Hf3InC2 (P63/mmc) / r2SCAN+rVV10 / ρ_calc: 11.84 g/cm³ / formation energy with respect to competing phases: -9 meV per atom / energy of cohesion: 7.32 eV/atom / DOS at EF: 0.23 per eV per atom
KTl2GaF6 (Fm-3m), start: r²SCAN / GW (G0W0@r2SCAN) / calculated electronic band gap: 7.75 eV
α-SrUO4 / DFT (r2SCAN) (remark: without LO-TO splitting) / highest-frequency Γ mode without LO–TO splitting: 688 cm^-1
SbI3 (R-3) / HSE06+D3 / magnetic moment: 0.00 μB per atom
Li2TiH6 (P-62m) / DFT (r2SCAN) / E_f: -0.40 eV/atom
KHgScS3 (P21/m) / r2SCAN+rVV10 / ρ_calc: 4.28 g/cm³ / formation energy with respect to competing phases: 89 meV per atom / energy of cohesion: 3.88 eV/atom
CaBeB2O5 (I-4) / DFT (r2SCAN) / E_f: -2.70 eV/atom
Li5Rh2 (P4/mbm) / r2SCAN+rVV10 / volume per atom: 14.8 Å³/atom
Na2B2O3(OH)2 (C2) / r2SCAN, on the structure from r2SCAN / ε∞ (r2SCAN): 2.33
MoNiP8 (P-31c) / DFT (r2SCAN) / E_f: -0.31 eV/atom
KTlSe (P4/nmm) / DFT (r2SCAN) (remark: without LO-TO splitting) / highest-frequency Γ mode without LO–TO splitting: 158 cm^-1
CsAuBr3 (Pm-3m) / r2SCAN+rVV10 / magnetic moment: 0.00 μB per atom
NaCu3Pb5 (P6/mmm) / DFT (r2SCAN) / ρ_calc: 9.21 g/cm³ / formation energy with respect to competing phases: 122 meV per atom / DOS at EF: 0.28 per eV per atom
B2 RhAl / DFT-PBEsol / bulk resistivity at room temperature: 4.4 micro-ohm cm
Ca2AlVO6 (C2/m) / r2SCAN, of the electrons alone, at long wavelengths / index of refraction: 2.378 / optical birefringence: 0.011
SrCdAl (Imma) / DFT-PBE / E_f: -0.25 eV/atom
BiCl3 (R-3) / r2SCAN+rVV10 / volume per atom: 30.9 Å³/atom [experimental value: BiCl3 (Pna21): volume = 27.58 Å³/atom (diffraction)]
Na3Li9As4 (Pm-3m) / hybrid DFT (HSE06) / calculated electronic band gap: 1.48 eV
IrGaGe (Cm) / DFT-PBEsol / Allen–Dynes logarithmic average frequency: 10.8 meV / intrinsic London penetration depth: 48 nm / superconducting coherence length in the clean limit: 402 nm / superconducting gap anisotropy on the Fermi surface: 28 % / product λ⟨ω²⟩ of EPC constant and mean square phonon frequency: 133 meV²
Sc2H2O (P-3m1) / DFT (r2SCAN) / bulk resistivity at room temperature: 12.8 micro-ohm cm
Sc2S2BrCl (Pmm2) / a constant relaxation time in r2SCAN with spin-orbit coupling / thermopower at 600 K for electron doping of 10²¹ cm⁻³ within the constant scattering time approximation: -189 μV/K / p-type Seebeck coefficient S (CRTA, p = 10²¹ cm⁻³, T = 600 K): 76 μV/K
Li4AgCl5 (I4/mmm), carriers: both / a calculation of masses (PBEsol's bands fitted to HSE06's, with spin-orbit coupling only for holes) / assured Nv*K* for holes (HSE06): 5.9 / min[E_VB1(k) − E_VB2(k)] for the top two valence bands near the VBM (HSE06): 1.13 eV
MnFe2 (I4/mmm) / DFT (r2SCAN) / magnetic moment: 0.00 μB per atom
Ba3Al2Te6 (C2/c) / r2SCAN+rVV10 with independent particles and HSE06's gap, at long wavelengths / independent-particle birefringence Δn in the long-wavelength limit: 0.069 / long-wavelength refractive index (IPA): 2.52
BiAuBr6 (P-1) / r2SCAN+rVV10 / volume per atom: 33.0 Å³/atom
PrThB4C4 (P4/m) / PBEsol, at 300 K with vibrations / V(300 K) from PBEsol including phonons: 11.04 Å³/atom
CsAsO2 (Pc) / r2SCAN+rVV10 / ρ_calc: 4.54 g/cm³ / formation energy with respect to competing phases: 10 meV per atom / energy of cohesion: 4.04 eV/atom
BaTeO3 (Pm-3m) / r2SCAN+rVV10 / ρ_calc: 6.58 g/cm³ / formation energy with respect to competing phases: 196 meV per atom / energy of cohesion: 4.61 eV/atom / DOS at EF: 0.03 per eV per atom
WOBr3 (C2/m) / r2SCAN+rVV10 / volume per atom: 24.9 Å³/atom
Mg2Pd4PbSi (R-3m) / DFT (r2SCAN) / E_f: -0.55 eV/atom
V3Te4 (C2/m) / r2SCAN+rVV10 / volume per atom: 23.9 Å³/atom [experimental value: volume = 22.29 Å³/atom (diffraction)]
Ra2ZrSe4 (Pnma) / r2SCAN+rVV10 / lowest optical phonon frequency: 8 cm^-1 / frequency of the highest optical mode at the Γ point (LO–TO splitting included): 321 cm^-1